Calculated properties

Formula, Symmetry, System, Method, Remark, Result, experiment
AsKLi2, "Pmmn, No. 59", -, r2SCAN, -, formation enthalpy -0.7 eV per atom, -
ordered AlAs0.5P0.5, "P-4m2, No. 115", -, r2SCAN, -, magnetic moment per atom 0.0 μB per atom, -
Mg4O5V, "C2/m, No. 12", transition: Néel, HSE06 fit to orders, -, mean-field T_N from exchange constants fitted to magnetic orderings in HSE06 581 K; Weiss temperature θ from exchange constants fitted to HSE06 spin-configuration energies -611 K; width of the magnon spectrum from mapping HSE06 energies of magnetic orders onto a spin model 99 meV; spin-wave velocity vsw from exchange constants fitted to magnetic orders in HSE06 44.4 km/s, -
SiSe, Pnma, -, r²SCAN+rVV10, -, magnetic moment per atom 0.0 μB per atom, -
LaPd5, "P6/mmm, No. 191", -, r2SCAN, -, ρ 10.08 g cm⁻³; formation energy with respect to competing phases -36 meV atom⁻¹; cohesive energy (E_coh) 4.67 eV per atom; total DOS at the Fermi energy 0.99 per eV per atom, -
Ge3Te2I2, R-3m, -, r²SCAN+rVV10, -, bulk modulus B0 29 GPa, -
Fe3Co, P4/mmm, (112) surface, r2SCAN, -, E_surf 2.8 J/m², -
K2Ca3I8, C2/m, -, QSGW with the vertex, -, bandgap Eg (QSGW + vertex) 6.65 eV; vertex-corrected QSGW direct band gap 6.69 eV, -
CeH4Mn, "Cmcm, No. 63", -, r2SCAN, not an altermagnet, current spin polarization along the optimal direction 0.00 %; max. AM spin splitting 0.00 eV; mean altermagnetic band splitting 0.000 eV, -
K2MnO3, "Cmcm, No. 63", -, r²SCAN+U, -, cell volume per atom 15 Å^3/atom, -
Ca4IrO6, R-3c, -, HSE06, -, cell volume per atom 13 Å^3/atom, "volume = 12.59 Å³/atom (293 K, diffraction)"
CrS6Ta2, "C2/m, No. 12", -, r2SCAN, -, bulk modulus B0 29 GPa, -
CrF6Sc, "Fm-3m, No. 225", -, r2SCAN, -, formation enthalpy -3.7 eV per atom, -
NTi3Zn, "Cmcm, No. 63", (130) surface, r2SCAN, -, work function Φ 4.0 eV, -
AlN2Zr, "P4/mmm, No. 123", -, r2SCAN, -, magnetic moment per atom 0.0 μB per atom, -
Bi2O5, "C2/c, No. 15", -, r2SCAN, -, ρ 8.77 g cm⁻³; formation energy with respect to competing phases 213 meV atom⁻¹; cohesive energy (E_coh) 3.42 eV per atom, -